DFT results

When La5Ga3 (P63/mcm) is calculated with DFT-PBEsol (remark: doubtful: it relaxed to a cell whose proportions differ from the given one's by over 8%), the heat of formation is -0.40 eV atom⁻¹.
We ran DFT (r2SCAN) on orthorhombic WRu6Al5 (#65) and found that its bulk elastic modulus is 241 GPa.
We ran hybrid DFT (HSE06) on chalcopyrite copper indium sulfide (P = 3 GPa) and found that its computed minimum vertical band gap is 1.432 eV. In experiments on CuInS2 (I-42d) at ambient pressure, the band gap is 1.57 eV.
We ran DFT (r2SCAN) on triclinic BaSrCu2O8 (#1) (remark: doubtful) and found that its effective mass of electrons is 1.87 m₀.
We ran DFT-PBEsol on orthorhombic zinc aluminate (#63) and found that its V/N is 8.7 Å³ per atom. As measured, ZnAl2O4 (Fd-3m) has a volume of 9.44 Å³/atom (diffraction).
When rhombohedral BaNiCl6 (#166) (P = 4 GPa) is calculated with DFT-PBEsol (remark: doubtful: two programs disagree under PBEsol), the reflectance at 589 nm is 28.35 %.
We ran PBEsol+DMFT on trigonal Hf3MnCo2 (#164) and found that its largest lasting magnetic moment of any d shell in the paramagnetic regime is 0.503 Bohr magnetons, its highest instantaneous on-site magnetic moment of the d electrons is 1.780 Bohr magnetons and its quasiparticle mass renormalisation is 1.532.
We ran DFT (r2SCAN) on monoclinic MoWCoAl6 (#3) and found that its DOS within ~0.2 eV of E_F is 0.496 states/eV per atom.
When orthorhombic ZrAlGe (#63) is calculated with DFT (r2SCAN), the DOS within ~0.2 eV of E_F is 0.436 states/eV per atom.
When Hg3Be2Te5 (R-3m) is calculated with SG4 (remark: doubtful: the k-mesh, or the interpolation on it, may be too coarse), the DOS within ~0.2 eV of E_F is 0.541 states/eV per atom.
When orthorhombic gold(I) iodide (#63) is calculated with HSE06+D3(BJ), the computed minimum vertical band gap is 3.237 eV, the VRH shear modulus G is 8.94 GPa, the VRH-averaged elastic modulus E is 22.79 GPa and the VRH Poisson's ratio is 0.274.
We ran MACE-MPA-0 (machine-learned potential) on triclinic Ag4SiGeS6 (#1) and found that its V/N is 22.4 Å³ per atom.
When orthorhombic indium antimonate (#65) is calculated with DFT-PBEsol (remark: doubtful: two programs disagree under PBEsol), the computed electronic band gap is 0.55 eV.
We ran DFT-PBEsol on tetragonal CoNi12Li3 (#123) and found that its polycrystalline transverse sound velocity is 3.157 km s⁻¹ and its Debye temperature (elastic) is 481.0 K.
When cubic antimony (#225) is calculated with MS2, the DOS within ~0.2 eV of E_F is 0.672 states/eV per atom and the average Fermi velocity is 14.58 10⁵ m/s.
We ran WC on MgLa2Co2 (Cmmm) (+2.4% uniaxial strain along [001]) and found that its DOS within ~0.2 eV of E_F is 1.143 states/eV per atom, its spin polarization near the Fermi level is -26.82 % and its maximum spin magnetic moment on a single atom is 0.793 Bohr magnetons.
We ran PBEsol+SOC on tetragonal URuGa5 (#123) and found that its total magnetic moment per atom is 0.00 μB/atom.
We ran hybrid DFT (HSE06) on monoclinic Mg4Ag2Au4InPb (#10) and found that its V/N is 19.2 Å³ per atom.
When triclinic C10H7Sb3 (#2) (P = 1.5 GPa) is calculated with r²SCAN+D3(BJ) (remark: without LO-TO splitting), the highest Γ-point phonon frequency is 3182 cm-1.
We ran hybrid DFT (HSE06) on BaZrF6 (Fm-3m) (-0.75% biaxial strain in the (110) plane) and found that its E_onset (α = 10 μm⁻¹) is 9.719 eV, its reflectance at 589 nm is 2.108 %, its n(589 nm) is 1.340, its imaginary part of the refractive index at 589 nm is 0.000, its n(193 nm) is 1.413 and its imaginary part of the refractive index at 193 nm is 0.000.
We ran HSE06+D3(BJ) on S (Pnnm) and found that its computed minimum vertical band gap is 3.405 eV.
When orthorhombic MoIr2Co (#40) (+1% uniaxial deformation along [100]) is calculated with PET-OMat-S (machine-learned potential), the V/N is 13.8 Å³ per atom.
We ran optB86b-vdW on monoclinic HgSnGePAs (#6) and found that its heat of formation is 0.01 eV atom⁻¹.
When tetragonal Ga2S2Te (#109) is calculated with DFT (r2SCAN) (remark: doubtful), the hole effective mass (harmonic mean over directions) is 1.701 m₀.